{"formula": "Br6 Ge1 Pb1 Rb2", "sg": "Pc", "xc": "r2SCAN", "remark": "without LO-TO splitting", "ω_max(Γ) [cm^-1]": 215}
{"formula": "YBi2Se4Cl", "sg": "C2/m", "xc": "r²SCAN+rVV10", "remark": "without LO-TO splitting", "ω_max(Γ) [cm^-1]": 204}
{"formula": "C1 Cl2 N1 S1 Sc1", "sg": "Pmc2₁", "xc": "r²SCAN+rVV10", "remark": "without LO-TO splitting", "ω_max(Γ) [cm^-1]": 2158}
{"formula": "RbCdHfF7", "sg": "Cmcm", "xc": "r2SCAN", "remark": "without LO-TO splitting", "ω_max(Γ) [cm^-1]": 599}
{"formula": "Al2 C4 O6", "sg": "C2/m", "xc": "r²SCAN+rVV10", "remark": "without LO-TO splitting", "ω_max(Γ) [cm^-1]": 1833}
{"formula": "Pb2 Po1 Se1", "sg": "R3̄m", "xc": "r2SCAN", "remark": "without LO-TO splitting", "ω_max(Γ) [cm^-1]": 109}
{"formula": "Hf1 I4 Li4 Te2", "sg": "P2/m", "xc": "r2SCAN", "remark": "without LO-TO splitting", "ω_max(Γ) [cm^-1]": 304}
{"formula": "niobium dioxide chloride (NbO₂Cl)", "sg": "Ama2", "xc": "r²SCAN+rVV10", "remark": "without LO-TO splitting", "ω_max(Γ) [cm^-1]": 680}
{"formula": "Pt1 S1 Si1", "sg": "Pmn2₁", "xc": "r2SCAN", "remark": "without LO-TO splitting", "ω_max(Γ) [cm^-1]": 459}
{"formula": "Al2 Bi2 O7 Sr1", "sg": "I4/mmm", "xc": "r2SCAN", "remark": "without LO-TO splitting", "ω_max(Γ) [cm^-1]": 708}
{"formula": "mercury(II) chloride (HgCl₂)", "sg": "Pnma", "xc": "r²SCAN+rVV10", "remark": "without LO-TO splitting", "ω_max(Γ) [cm^-1]": 373}
{"formula": "tellurium dioxide (TeO₂)", "sg": "P2₁/c", "xc": "PBEsol", "remark": "without LO-TO splitting", "ω_max(Γ) [cm^-1]": 676, "expt.": "TeO2 (P41212): highest zone-centre phonon = 786 cm⁻¹ (at 85 K, by Raman scattering, on a single crystal)"}